Crystal & Symmetry & System & experiment & Theory & Remark & Result \\
\hline
YTaO$_{4}$ & Pmn2$_{1}$, #31 & - & YTaO4 (C2/c): highest zone-centre phonon = 825 cm⁻¹ (powder, Raman at room temperature) & SevenNet-0 (machine-learned potential) & without LO-TO splitting & maximum zone-center phonon frequency (no LO-TO splitting) 940 cm^-1 \\
AlGaO3 & R3c & +1.2% biaxial strain in the (0001) plane & - & DFT (LDA) & - & lattice parameter along the a axis 4.909 Å; c-axis length 12.99 Å; crystal density 5.318 g/cc; average nearest-neighbour interatomic distance 1.884 Å; min. Ga–1NN distance 1.914 Å; longest Ga bond length in the first coordination shell 2.083 Å \\
InAl$_{2}$Sb$_{2}$As & P3m1, #156 & - & - & DFT (LDA) & doubtful: the gap is so narrow that the bands may be inverted & effective mass of electrons 0.04 mₑ \\
Cd$_{6}$Se$_{5}$Te & Cm, #8 & (010) biaxial strain, ε = +2.25% & - & PBE0@PBE & - & calculated energy gap 1.53 eV \\
Zr$_{2}$SnTiO$_{8}$ & I$\bar{4}$2m, #121 & - & - & r²SCAN+rVV10 & - & E$_{f}$ -3.15 eV per atom \\
cubic spinel NiRh$_{2}$O$_{4}$ & - & - & - & DFT (r2SCAN) & not the ground state & mean atomic volume 10.9 Å3/atom \\
CdZnSn$_{2}$O$_{6}$ & R3, #146 & (10$\bar{1}$0) biaxial strain, ε = +3% & - & DFT (PBEsol) & - & mean atomic volume 12.6 Å3/atom \\
RhCu & Pmma & -2.4% uniaxial strain along [010] & - & DFT (PBE) & - & longest Cu bond length in the first coordination shell 2.698 Å \\
GaInAsN & R3m, #160 & - & - & DFT (PBE) & - & DOS within ~0.2 eV of E$_{F}$ 0.299 states/eV per atom \\
NaBiSn2O6 & P4/mmm & - & - & SevenNet-0+D3(BJ) (machine-learned potential) & - & bulk elastic modulus 156 GPa \\
Ag$_{2}$ZnGeH$_{8}$ & P3m1, #156 & - & - & MS2 & - & DOS within ~0.4 eV of E$_{F}$ 0.111 states/eV per atom \\
Sn2FeNbO6 & Pmm2 & -1.6% uniaxial strain along [010] & - & rev-vdW-DF2 & - & magnetic moment 0.50 μB/atom \\
MoZrN$_{2}$ & P$\bar{6}$m2, #187 & - & - & DFT (LDA) & - & mean atomic volume 10.6 Å3/atom \\
Y$_{3}$Sc$_{4}$AlN$_{8}$ & Pmmm, #47 & - & - & DFT (PBEsol) & without LO-TO splitting & maximum zone-center phonon frequency (no LO-TO splitting) 681 cm^-1 \\
CuPt-ordered Ga$_{2}$PAs & - & ε = +2.4% along [0001], all other strain components zero & - & DFT (PBE) & - & average nearest-neighbour interatomic distance 2.436 Å; min. Ga–1NN distance 2.423 Å; longest Ga bond length in the first coordination shell 2.528 Å \\
CrN & P6$_{3}$/mmc, #194 & using the MoN cell parameters & - & DFT (LDA) & doubtful & DOS within ~0.2 eV of E$_{F}$ 0.881 states/eV per atom \\